Simulation summary

1. tin (I4/mmm, #139), no spin: r2SCAN+rVV10 average volume per atom 30.3 Å³/atom; vs measured: Sn (I41/amd): volume 27.06 Å³/atom (298 K, diffraction)
2. V₃ScMn₂Mg₈LiO₁₅ (Cm, #8): r2SCAN+U bulk modulus B 163 GPa
3. IrBi₂Se₅ (P-1, #2): r2SCAN+rVV10 ΔHf -0.37 eV atom⁻¹
4. Sn₃Rh₃Fe₂Hf₃ (Imm2, #44): r2SCAN average volume per atom 17.5 Å³/atom
5. Ta₄Sn₂MnLi₂S₉ (R3m, #160): r2SCAN+rVV10 ΔHf -1.18 eV atom⁻¹
6. Pt₈ReO₃₂PS₆ (P2, #3): HSE06 calculated electronic band gap 1.52 eV
7. strontium iodide (P4₂/nmc, #137): r2SCAN total magnetic moment per atom 0.00 Bohr magnetons per atom
8. HgGa2SnAs4 (I-4): r2SCAN+rVV10 total magnetic moment per atom 0.00 Bohr magnetons per atom
9. Ba2Hg6Sc3CrRu4O24 (R-3): r2SCAN+rVV10 shear modulus G 73 GPa, modulus of elasticity 194 GPa
10. FeMoSi (P-62m, #189): r2SCAN total magnetic moment per atom 0.87 Bohr magnetons per atom
11. Na₇K₂Sb₃ (P-3m1, #164): HSEsol calculated electronic band gap 1.30 eV
12. Hf6Zr2C (P-3m1): r2SCAN theoretical density 11.32 g cm⁻³, energy above the convex hull of competing phases 28 meV per atom, cohesive energy Ec 6.59 eV atom⁻¹, DOS at EF 0.57 per eV per atom
13. bismuth selenide (Fddd, #70): r2SCAN+D4 bulk modulus B 28 GPa; vs measured: Bi2Se3 (rhombohedral tetradymite, R-3m): bulk modulus 53 GPa (300 K, high-pressure powder XRD)
14. CaHf2TaO6 (Immm): r2SCANh calculated lowest direct bandgap 2.05 eV, theoretical density 8.82 g cm⁻³, energy above the convex hull of competing phases -19 meV per atom
15. half-Heusler MnLiAs: HSE06 fit to orders, Monte Carlo (remark: classical, and 169 K with the quantum factor) T_N (HSE06, fit to magnetic configurations) 120 K; vs measured: MnLiAs (P4/nmm): Néel temperature 373.8 K (by neutron diffraction, on a powder)
16. bcc cobalt: r2SCAN shear modulus G 104 GPa, modulus of elasticity 267 GPa; vs measured: Co (P63/mmc): shear modulus 76.532 GPa, Young's modulus 210 GPa (298 K)
17. YPO4 (Cmcm): r2SCAN theoretical density 3.81 g cm⁻³, energy above the convex hull of competing phases 102 meV per atom, cohesive energy Ec 6.34 eV atom⁻¹; vs measured: YPO4 (xenotime (zircon type), I41/amd): density 4.307 g/cm³ (299 K, X-ray diffraction)
18. HfSc₂MnSe₆ (R3, #146): r2SCAN+rVV10 ΔHf -1.57 eV atom⁻¹
19. NbIn₃S₆ (R-3m, #166): r2SCAN+rVV10 calculated electronic band gap 0.00 eV
20. AlInTe₂ (P3m1, #156): optB86b-vdW ΔHf -0.26 eV atom⁻¹
21. HfCaO (F-43m, #216): r2SCAN total magnetic moment per atom 0.00 Bohr magnetons per atom
22. CsRbAg2(NO3)2F2 (P-6m2): r2SCAN total magnetic moment per atom 0.00 Bohr magnetons per atom
23. Be₃Rh₄Li₁₈H₁₅ (I4mm, #107): r2SCAN bulk modulus B 51 GPa
24. SrPtAs (P63/mmc): r2SCAN shear modulus G 34 GPa, modulus of elasticity 90 GPa